* Nb2InC MAX phase, +0.75% biaxial strain in the (11-20) plane: r2SCAN a 3.196 Å, c 14.55 Å, volumetric mass density 8.114 g/cc, mean nearest-neighbour (NN) spacing 2.407 Å, distance from indium to the closest atom in its first coordination shell 3.060 Å, maximum distance from In to its first-shell neighbors 3.196 Å [lab value: unstrained Nb2InC (P63/mmc): a = 3.172, c = 14.37 Å (powder), density 8.3 g/cm³ (theoretical density from lattice parameters)]